1. SrBi2O6 (P-31m): r2SCAN+rVV10 a-axis length 5.560 Å, unit cell dimension c 5.306 Å [measured: a = 5.541, c = 5.34 Å (diffraction)]
2. CsTi3Bi5 (P6/mmm): MS2 second-order elastic constant C33 17.4 GPa, second-order elastic constant C44 10.2 GPa, second-order elastic constant C66 27.8 GPa
3. theta-Fe4Al13 (C2/m, No. 12): rev-vdW-DF2 local spin moment on Fe 0.00 Bohr magnetons
4. Ba4Ru3O10 (Cmce, No. 64): r2SCAN+rVV10 a-axis length 5.752 Å, b-axis length 13.224 Å, unit cell dimension c 13.025 Å [measured: a = 5.774 Å (single crystal, 300 K, single-crystal X-ray diffraction, on the paper's own axes)]